Simulation summary

Compound; Space group; Theory; Result; experiment
YB2C2; I4/mcm; DFT (PBEsol); "resistivity from phonons at 300 K (in the basal plane) 12.79 μΩ cm; resistivity from phonons at 300 K (along c) 14.51 μΩ cm; electron-phonon coupling constant λ 0.449; electrons' mean free path at 300 K 11.15 nm"; YB2C2 (P4/mbm): electron–phonon coupling constant 0.4 (polycrystal, by McMillan's formula, McMillan formula with Tc = 1.0 K)
NiSn; Cmcm; BEEF-vdW; "density of states within about 0.2 eV of the Fermi level 0.513 states/eV per atom; mean Fermi velocity 6.014 10⁵ m/s"; -
AlLaO6W; P312; DFT (r2SCAN); volume 13 Å³/atom; -
AsBBaPt2; I4mm; PET-OMat-S (machine-learned potential); volume 21 Å³/atom; -
AgMo3NbTa; Cmm2; HSE03; density of states within about 0.2 eV of the Fermi level 0.684 states/eV per atom; -
HfO3Sr; Cmcm; DFT (r2SCAN); static dielectric constant 36; HfO3Sr (Pnma): static permittivity 31 (ceramic, at 1 MHz)
NaAuF6; R-3; BEEF-vdW; formation energy -1.5 eV/atom; -
Au3NbSeTe3; R3m; DFT (r2SCAN); volume 30 Å³/atom; -